Simulation summary

| formula | symmetry | system | measured | functional | remark | result |
|---|---|---|---|---|---|---|
| trigonal Pd2AgH2 | P-3m1 | - | - | anisotropic Eliashberg theory in PBEsol | - | superconducting transition temperature from anisotropic Eliashberg theory 0.5 K |
| orthorhombic CsZn2InTe4 | Ama2 | - | - | DFT-r2SCAN | - | magnetic moment 0.00 Bohr magnetons per atom |
| triclinic Na4GeO4 | P-1 | - | - | DFT-r2SCAN | - | E_form -1.87 eV/atom |
| monoclinic Cd2(O2)F2 | P21/c | - | - | an independent-particle absorption spectrum (r²SCAN, shifted to HSE06's gap) | by direct transitions alone, 0.99 eV above the indirect gap | optical absorption edge taken at α = 1 μm⁻¹ 3.86 eV |
| trigonal CaSiBr | P-3m1 | - | - | r²SCAN+rVV10 | - | volumetric mass density 3.16 g/cm3; energy above the lowest-energy combination of other phases 53 meV atom⁻¹; E_coh per atom 4.16 eV/atom; density of states at the Fermi level 0.07 per eV per atom |
| CsCoTiO4 | P21/m | - | - | DFT-HSE06 | - | theoretical band-gap energy 3.77 eV |
| rhombohedral PoS2 | R-3m | - | - | r²SCAN+D4 | - | ω_max(Γ) without LO-TO splitting 272 cm^-1; ν (strongest Raman line) 272 cm^-1; differential Raman cross-section per unit volume of the most intense peak above 50 cm⁻¹ 13128.4 10⁻⁹ per cm and steradian; combined scattering efficiency of all Raman peaks above 50 cm⁻¹ (longitudinal optical phonons omitted) 19267.2 10⁻⁹ per cm and steradian; integrated intensity of the dominant Raman line normalised to the sum over all lines above 50 cm⁻¹ (LO lines excluded) 68 % |
| monoclinic CdSb8As | Cm | spin-paired calculation | - | r²SCAN+rVV10 | - | atomic volume 28.6 Å3/atom |
| cubic La3Ag3Sb4 | I-43d | - | - | DFT-r2SCAN | - | volumetric mass density 7.61 g/cm3; energy above the lowest-energy combination of other phases 52 meV atom⁻¹; E_coh per atom 3.96 eV/atom |
| La3TlN | Pm-3m | - | - | DFT-PBEsol | - | volumetric mass density 8.13 g/cm3; density of states at the Fermi level 0.51 per eV per atom |
| orthorhombic LiSn3 | Cmce | - | - | DFT-r2SCAN | - | magnetic moment 0.00 Bohr magnetons per atom |
| monoclinic TaO2(ClO2) | P21 | - | - | DFT-r2SCAN | - | E_form -1.60 eV/atom |
| BiInS2 | R-3m | - | - | DFT-r2SCAN | - | magnetic moment 0.00 Bohr magnetons per atom |
| zircon-type LuPO4 | I41/amd | - | optical gap 8.6 eV (host exciton creation energy) | DFT-HSE06 | - | theoretical smallest direct gap 8.10 eV |
| elpasolite-type K2NaGaF6 | Fm-3m | - | - | DFT-r2SCAN | - | atomic volume 13.9 Å3/atom |
| monoclinic Sr2HgWO6 | C2/m | - | - | DFT-HSE06 | - | theoretical smallest direct gap 3.40 eV |
| trigonal Cd3W4Se8Br6 | P312 | - | - | r²SCAN+rVV10 | - | E_form -0.78 eV/atom |
| cubic LiTl2ScCl6 | Fm-3m | - | - | r²SCAN+rVV10 | - | atomic volume 24.4 Å3/atom |
| hexagonal TlPbLaCl6 | P-6 | - | - | r²SCAN+rVV10 | - | minimum optical vibrational frequency 14 cm^-1; maximum phonon frequency ω_max 253 cm^-1 |
| hexagonal Ba3CN3 | P63/m | - | - | r²SCAN+rVV10 | - | E_form -0.70 eV/atom |
| orthorhombic CdInBr3 | Pnma | - | - | r²SCAN+rVV10 with independent particles and HSE06's gap, where absorption reaches 1 per μm | by direct transitions alone, 0.57 eV above the indirect gap | optical absorption edge taken at α = 1 μm⁻¹ 2.40 eV |
| monoclinic Sr2CdO2Cl2 | C2/m | - | - | DFT-r2SCAN | - | E_form -2.44 eV/atom |
| orthorhombic Ag2GeS3 | Cmc21 | - | band gap 2.04 eV (powder, UV-vis diffuse reflectance) | DFT-HSE06 | - | theoretical band-gap energy 1.70 eV |
| cubic Sn4As3I | Pm-3m | - | - | r²SCAN+rVV10 | - | E_form 0.06 eV/atom |
| Sr3RhSi | P4/nmm | - | - | DFT-PBEsol | - | theoretical band-gap energy 0.00 eV |
| hexagonal SrRhHgH | P-6m2 | - | - | DFT-r2SCAN | - | phonon-limited resistivity at room temperature along the most conductive direction (r2SCAN) 9.47 μΩ cm; resistivity anisotropy ρ_max/ρ_min (r2SCAN) 1.16; r2SCAN electron-phonon resistivity at 77 K in the Ziman approximation 1.68 μΩ cm; temperature coefficient of the phonon-limited resistivity at room temperature in r2SCAN 0.44 % per K; Drude relaxation time at room temperature (r2SCAN) 23.8 fs; unscreened plasma frequency ωp from the r²SCAN functional 4.55 eV |
| tetragonal BaAg2GeS4 | I-42m | - | - | DFT-r2SCAN | without LO-TO splitting | top zone-centre optical mode 389 cm^-1 |
| cubic LiMoZn6 | Fm-3m | - | - | PBEsol, Reuss's bound at 300 K | - | PBEsol Reuss bulk modulus KR at room temperature 108.1 GPa |
| NaCa4(BO3)3 | C2 | - | NaCa4(BO3)3 (Ama2): density 3.056 g/cm³ (polycrystal, X-ray density, powder X-ray diffraction) | DFT-r2SCAN | - | volumetric mass density 3.02 g/cm3; E_coh per atom 6.14 eV/atom |
| Y3PS3 | I4132 | - | - | DFT-r2SCAN | - | E_form -2.24 eV/atom |
| monoclinic Al2Se3 | Cc | - | - | DFT-r2SCAN | - | ε_static (polaron model input) 8.4 |
| monoclinic Y2CrO6 | C2/c | - | - | DFT-r2SCAN | - | magnetic moment 0.00 Bohr magnetons per atom |